- tetragonal AgCuInGaSe4 (I-4, no. 82), substitutional thallium impurity at the indium site (TlIn), 1 in 4: r²SCAN ΔE_sub 1.08 eV
- monoclinic scandium zirconium oxide Sc3ZrO (Cm, no. 8), neutral scandium vacancy defect (VSc) (site 2 of 4), 30-atom cell: HSEsol average DOS within approximately ±0.4 eV of the Fermi level 0.702 states/eV per atom
- cubic Ni4SnGeS8 (F-43m, no. 216): PET-OMat-S (machine-learned potential) bulk elastic modulus 80 GPa
- tetragonal potassium magnesium hydride K2MgH4 (100) surface (I4/mmm, no. 139), 10.0 Å film: r2SCAN+rVV10 ionization potential 3.84 eV
- Mg4GaPb (P4/mmm): MS-PBEl average volume per atom 25.1 Å³/atom
- arsenopyrite-type FeAsSe: HSE06 density ρ 7.552 g/cm³, mean nearest-neighbor separation 2.321 angstrom, a-axis length 5.842 angstrom, unit-cell parameter b 5.840 angstrom, c 5.885 angstrom, lattice parameter β (conventional cell) 113.2 deg; vs measured: density = 7.24 g/cm³ (arsenopyrite type, 298 K, X-ray density), a = 5.959, b = 5.875, c = 5.998 Å (synchrotron powder X-ray diffraction, on the paper's own axes)
- tetragonal Sc4Ti4Si3Ge (I4mm, no. 107): PBEsol average volume per atom 17.7 Å³/atom
- ZrNi5Al4 (P4/mmm), (110) surface, 8.2 Å film: HISS work function φ 4.41 eV
- orthorhombic TaIr intermetallic (Pmma, no. 51), (100) surface plane, 20.6 Å film: mBEEF average DOS within approximately ±0.2 eV of the Fermi level 0.672 states/eV per atom
- cubic MgScPtCu intermetallic (F-43m, no. 216), neutral antisite platinum on the magnesium sublattice (PtMg), 32-atom cell: r2SCAN+D3(BJ) average DOS within approximately ±0.4 eV of the Fermi level 0.518 states/eV per atom
- orthorhombic yttrium copper oxide YCuO3 (100) surface (Pnma, no. 62), 12.4 Å film: HSE12 calculated min. direct gap 2.252 eV
- hexagonal Pt3Ni intermetallic (P-6m2, no. 187), neutral nickel vacancy defect (VNi), 36-atom cell, Pt-rich: MACE-MPA-0 (machine-learned potential) defect formation energy 1.10 eV
- cubic Sc6Ru6ZnGa17 intermetallic (Fm-3m, no. 225): HSE06 average DOS within approximately ±0.4 eV of the Fermi level 0.279 states/eV per atom
- rhombohedral CdAl4Sb4S (11-20) surface (R3m, no. 160), 6.5 Å film: WC ionization potential 4.94 eV
- monoclinic BaGe3TeSe3 (Cm, no. 8): PET-OMat-S (machine-learned potential) bulk elastic modulus 22 GPa
- hexagonal barium strontium sulfide BaSr3S4 (P63/mmc, no. 194): DSH calculated band gap 3.50 eV